DFT results

Within PET-OMAD-S (machine-learned potential), ZnGeAs2 (space group #160) is found to have a cell volume per atom of 22.6 Å³ per atom. Experiment gives ZnGeAs2 (I-42d) a volume of 22.40 Å³/atom (diffraction).
Al6CuNiPt2 (space group #156) was studied in MACE-MPA-0 (machine-learned potential), where its cell volume per atom equals 15.2 Å³ per atom.
Al4TlRh5 (space group #123) (+3.6% [100]/[001] shear strain) was studied in PET-OMAD-S (machine-learned potential), where its strain energy equals 3.523 meV/atom and its tangential stress equals 2.212 GPa.
Within GFN1-xTB (tight binding), Al2GaP3 (space group #156) (uniaxially strained by -1.6% along [0001]) is found to have a cell volume per atom of 21.6 Å³ per atom.
Sc2Pb2O5 (space group #12) was studied in HSE06, where its calculated smallest valence-to-conduction band gap at the same k-point equals 3.451 eV.
Within r²SCAN, V6C3B (space group #146) is found to have a calculated bandgap of 0.00 eV.
C6H21GaN3P (space group #9) was studied in r2SCAN+D3(BJ), where its formation energy per atom equals -0.15 eV per atom.
GeBiTe3 (space group #148) was studied in B1WC, where its calculated bandgap equals 0.76 eV.
Within PBEsol, Rb2AgBr7 (space group I4/mmm) is found to have an average electron effective mass of 0.13 m_e.
gamma-FeSi2 (+0.5% isotropic strain within the (111) plane) was studied in WC, where its calculated bandgap equals 0.00 eV. Measurements on FeSi2 (β, Cmce) find a band gap of 0.83 eV (single crystal, indirect, p-type, extrapolated to 0 K, exciton binding energy of 12.6 meV assumed, optical absorption).
C4H4N6Te5 (space group #14) was studied in LDA, where its orientationally averaged effective hole mass (harmonic average) equals 1.815 m_e.
Ag2USi2 (space group #129) was studied in PBEsol+SOC, where its density of states within about 0.2 eV of the Fermi energy equals 1.499 states/eV per atom, its maximum spin magnetic moment on a single atom equals 1.912 μB and its maximum absolute local orbital moment equals 2.931 μB.
MoCu2Se4 (space group #40) was studied in rev-vdW-DF2, where its density of states within about 0.4 eV of the Fermi energy equals 0.514 states/eV per atom and its energy relative to the ordered I-42m structure equals 176.2 meV/atom.
Within PBE+U, Re3Eu2B6 (space group #15) is found to have a maximum spin magnetic moment on a single atom of 6.610 μB.
RuCo3Ag (space group R3m) (on the lattice of RuCo3Cu) was studied in PBEsol, where its total magnetic moment per atom equals 0.86 μB/atom.
Within r²SCAN, BeAg2SiS4 (space group C2) (C2 order) is found to have a cell volume per atom of 19.4 Å³ per atom.